First-principles data

* AgBr (P3m1): HSE06 calculated minimum direct band gap 2.05 eV, density ρ 5.50 g/cm³, energy relative to competing phases 34 meV per atom [lab value: AgBr (bromyrite, Fm-3m): density = 6.473 g/cm³ (298 K); AgBr (phase not stated): smallest direct gap = 4.44 eV (4.2 K, exciton peak plus binding energy, optical absorption)]
* Li₂WO₄ (I4̄2d): r²SCAN calculated minimum direct band gap 5.46 eV
* Na₂ZnGe (Cmcm): r²SCAN mean atomic volume 23 Å^3/atom [lab value: volume = 23.45 Å³/atom (167 K, diffraction)]
* cubic perovskite CsCaF₃ (Pm3̄m): PBE density ρ 3.97 g/cm³, energy relative to competing phases -22 meV per atom, energy of cohesion 4.68 eV per atom
* Cu₄CrSe₄ (I4̄2m): r²SCAN calculated energy band gap 0.0 eV
* Cs3AuSn4 (R3m): HSE06 calculated minimum direct band gap 1.49 eV
* FeVSb₂O₈ (Imm2): HSE06 Eg^HSE06 1.45 eV
* GdCu₆O₈Cl (Fm3̄m): r²SCAN density ρ 5.96 g/cm³, energy relative to competing phases -22 meV per atom, energy of cohesion 4.46 eV per atom, total density of states (TDOS) at EF 0.20 per eV per atom
* hexagonal Ge₂Sb₂Te₅: r2SCAN+D4 E_exf 14.9 meV/Å²
* Eu4Ti3O10 (I4/mmm): PBE net spin moment 1.6 μB/atom
* RbCaBr₃ (Pnma): r²SCAN r2SCAN electronic dielectric constant 2.86
* Ba2CoWO6 (Fm-3m): r2SCAN+U lower of the donor d fraction at the top of the valence band and the acceptor d fraction at the bottom of the conduction band 36 %
* Fe₃O₃N (Ima2): r²SCAN site magnetic moment (max.) 3.76 Bohr magnetons, saturation magnetization 0.80 T, absolute DOS spin polarization at EF 13 %, energy advantage of parallel spin alignment over the best alternative arrangement -450 meV per magnetic atom
* AlBAs2 (I-42d): HSE06 calculated energy band gap 1.4 eV
* BaPb(OH)₆ (P3): r²SCAN calculated minimum direct band gap 3.23 eV
* Li₇Cu₂Cl₁₁ (P1̄): r²SCAN net spin moment 0.0 μB/atom
* Pd2AgGa (Cmcm): r²SCAN enthalpy of formation -0.4 eV per atom
* 1201-type TlSr₂CuO₅: r²SCAN enthalpy of formation -1.8 eV per atom
* rhombohedral Bi2Se3 (R-3m): r2SCAN+D4 mean atomic volume 29 Å^3/atom [lab value: volume = 28.38 Å³/atom (diffraction)]
* NaCl: r²SCAN mean atomic volume 22 Å^3/atom [lab value: volume = 22.19 Å³/atom (diffraction)]
* TaNbBi2 (P21/m): PBE enthalpy of formation 0.1 eV per atom
* BaMg(CO₃)₂ (R3̄): r²SCAN calculated energy band gap 5.0 eV
* CdUO4 (Cmmm): r²SCAN calculated energy band gap 2.2 eV
* KAgHgTeSe (Cmc21): r2SCAN+rVV10 calculated minimum direct band gap 1.25 eV